DFT results

cadmium sulfite (CdSO3) in P21/m, #11 (in the PbSO3 lattice) was studied in r2SCAN, where its computed minimum direct band gap equals 2.559 eV.
β-Si3N4 in P63/m (-1% biaxial strain in the (10-10) plane) was studied in PW91, where its computed minimum direct band gap equals 4.501 eV. Experimentally, unstrained Si3N4 (Fd-3m) has a band gap of 5.05 eV.